Calculated properties

- TaWAs2 [Pmm2], -1% uniaxial strain along [001]: BLYP theoretical band gap 0.00 eV
- TiSiC2 [R3m]: GGA-PBEsol E_form -0.10 eV per atom
- CdHgPCl [Pmm2], -1.2% biaxial strain in the (010) plane: PBEsol+D3 (remark: doubtful) hole conductivity effective mass (directional harmonic mean) 0.471 m0
- NbN (niobium nitride) [Fm-3m, #225]: WC average volume per atom 10.5 A^3/atom; vs experiment: volume = 10.52 Å³/atom (diffraction)
- gamma AlTi: GGA-PBEsol average volume per atom 15.8 A^3/atom
- Ga3AlN4 [Pm], at 10 GPa: MACE-MPA-0 (machine-learned potential) average volume per atom 10.8 A^3/atom
- RuCo3Si8 (ruthenium cobalt silicide) [C2/m, #12], pressurized to 10 GPa: GFN1-xTB (tight binding) average volume per atom 13.6 A^3/atom
- open-framework Si (Si24), (100) in-plane biaxial strain of +1.5%: r²SCAN+rVV10 average volume per atom 22.1 A^3/atom; vs experiment: unstrained Si (Fd-3m): volume = 20.02 Å³/atom (diffraction)